According to PBE, CuCo2 (I4/mcm) (12 GPa) has a V/N of 11.2 Å³/atom.
At the PET-OMAD-S (machine-learned potential) level, Ga3Ta (I4/mmm) (ε_biax = +2% in the (001) plane) shows a V/N of 15.9 Å³/atom. When unstrained Ga3Ta (I4/mmm) is measured, the volume is 16.05 Å³/atom (diffraction).
According to rigid-ion Morse (force field), TiZrSr2O6 (I4/m) has a V/N of 13.1 Å³/atom.
According to SevenNet-l3i5 (machine-learned potential), GaAlO3 (R3c) has a V/N of 9.4 Å³/atom.
At the rev-vdW-DF2 level, TiHfSSe3 (P3m1) shows a V/N of 22.5 Å³/atom.
According to r2SCAN, LiAlO2 (P3m1) has a V/N of 10.1 Å³/atom. In experiments on LiAlO2 (P41212), the volume is 10.52 Å³/atom (diffraction).
At the MACE-MPA-0 (machine-learned potential) level, ZnSnCd2O4 (P4mm) (remark: doubtful: it relaxed to a cell whose proportions differ from the given one's by over 8%) shows a V/N of 14.2 Å³/atom.
At the PBE+D3(BJ) level, MoSnS3Se (P3m1) (6 GPa) shows a V/N of 18.2 Å³/atom.
At the LDA level, CuCoTe4 (P2_1/c) (ε_biax = +1.5% in the (001) plane) shows a V/N of 21.5 Å³/atom.
According to MACE-MPA-0 (machine-learned potential), In2ScN3 (Cmc2_1) (-1% uniaxial strain parallel to [001]) has a V/N of 15.6 Å³/atom.
According to r2SCAN, Cu (Fm-3m) has a V/N of 11.5 Å³/atom. Measurements on it find a volume of 11.81 Å³/atom (diffraction).
According to rigid-ion Morse (force field), zirconium titanate (ZrTiO4) (Cm) (ε_biax = +3% in the (001) plane) (remark: doubtful) has a V/N of 14.3 Å³/atom.
At the SevenNet-0 (machine-learned potential) level, Ir2RuTiO8 (Cmm2) (-1.6% uniaxial strain parallel to [010]) shows a V/N of 10.8 Å³/atom.
At the rSCAN level, Sn4GeSi3 (Pmm2) (ε_biax = +2.4% in the (010) plane) shows a V/N of 28.6 Å³/atom.
At the GFN1-xTB (tight binding) level, WMo2NbSe8 (Pmm2) (ε_biax = +0.75% in the (010) plane) shows a V/N of 19.2 Å³/atom.
At the SevenNet-0 (machine-learned potential) level, ScGaO3 (R3c) shows a V/N of 11.0 Å³/atom.
According to spline MEAM (force field), elemental silicon clathrate VIII (1 GPa) has a V/N of 21.7 Å³/atom. When Si (Fd-3m) at ambient pressure is measured, the volume is 20.02 Å³/atom (300 K, diffraction).
At the PBEsol level, Sr2InPS6 (Pmm2) shows a V/N of 23.5 Å³/atom.
According to PET-OMAD-S (machine-learned potential), β-tungsten monoboride has a V/N of 10.3 Å³/atom. Experiment gives WB (I41/amd) a volume of 10.27 Å³/atom (diffraction).
At the PET-OMat-S+D3(BJ) (machine-learned potential) level, LiCs3Ge4 (Pnma) shows a V/N of 34.4 Å³/atom.
At the PET-MAD-S 1.6 (machine-learned potential) level, AlGa2N3 (Cm) (-1.5% uniaxial strain parallel to [100]) shows a V/N of 11.0 Å³/atom.
At the GFN1-xTB (tight binding) level, orthorhombic nickel monosilicide (Pnma) (ε_biax = -1.5% in the (001) plane) (remark: doubtful: it relaxed to a cell whose proportions differ from the given one's by over 8%) shows a V/N of 13.8 Å³/atom. Experiment gives unstrained NiSi (Pnma) a volume of 12.15 Å³/atom (diffraction).
According to PBEsol, VMnAsSb (P3m1) (6 GPa) has a V/N of 16.1 Å³/atom.
At the PET-OMat-S (machine-learned potential) level, MnFePtCo (Pmmm) (-1% biaxial strain in the (100) plane) shows a V/N of 11.4 Å³/atom.
According to PBE, CsSb2Se6 (Fd-3m) (1.5 GPa) has a V/N of 33.3 Å³/atom.
According to r2SCAN, PbK2ClF6 (Fm-3m) (2 GPa) has a V/N of 19.8 Å³/atom.
At the GFN1-xTB (tight binding) level, AlGaInP3 (P3m1) (ε_biax = +1% in the (0001) plane) shows a V/N of 23.4 Å³/atom.
At the LDA level, hexagonal CsMgCl3 (P63/mmc) (-4.5% biaxial strain in the (0001) plane) shows a V/N of 23.1 Å³/atom.
At the rev-vdW-DF2 level, ZnCdPbO3 (P4mm) (at 3 GPa) shows a V/N of 15.0 Å³/atom.
According to PET-OMAD-S (machine-learned potential), Rh2CuN2Cl2 (R3m) (ε_biax = +2.25% in the (11-20) plane) has a V/N of 14.1 Å³/atom.
According to PBEsol, WMoRu6 (P-6m2) has a V/N of 13.9 Å³/atom.
According to SevenNet-l3i5 (machine-learned potential), La5Sb3 (P6_3/mcm) has a V/N of 33.2 Å³/atom.